With PBE0@PBE, we obtain for WSSe (space group R3m, #160) a calculated direct band gap of 3.009 eV. Measurements on WSSe (alloy, P63/mmc) find an optical gap of 1.77 eV (1 layer, micro-photoluminescence peak).